Calculated properties

r2SCAN gives CsMg4P3 (P4/mmm) a cell volume per atom of 25.2 Å³/atom. PBEsol predicts that ordered In0.25Ga0.75P0.5Sb0.5 (No. 160) has a cell volume per atom of 25.5 Å³/atom. MS1 predicts that TiNbMo4 (F-43m) has a cell volume per atom of 16.9 Å³/atom. PET-OMat-S (machine-learned potential) gives PbSn3S4 (No. 65) a cell volume per atom of 25.5 Å³/atom. rev-vdW-DF2 predicts that Ge2BiSbTe5 (No. 8) has a cell volume per atom of 33.1 Å³/atom. PBEsol predicts that ordered Fr2Se0.5S2.5 (No. 8) has a cell volume per atom of 34.9 Å³/atom. PBEsol gives AuAgIn4 (No. 123) a cell volume per atom of 23.4 Å³/atom. HSE06+D3(BJ) predicts that MgVBr4 (No. 10) has a cell volume per atom of 24.9 Å³/atom. PBEsol gives ordered TiTa0.5Nb0.5Ge2As2 (No. 107) a cell volume per atom of 16.4 Å³/atom. MACE-MPA-0 (machine-learned potential) gives ordered Rb0.5Na0.5SbS2 (No. 5) (remark: doubtful: it relaxed to a cell whose proportions differ from the given one's by over 8%) a cell volume per atom of 31.2 Å³/atom. PBEsol gives V5Al (No. 65) a cell volume per atom of 13.3 Å³/atom. HSE06+D3 predicts that hydrogen bromide phase III has a cell volume per atom of 25.0 Å³/atom. When it is measured, the volume is 23.36 Å³/atom (diffraction).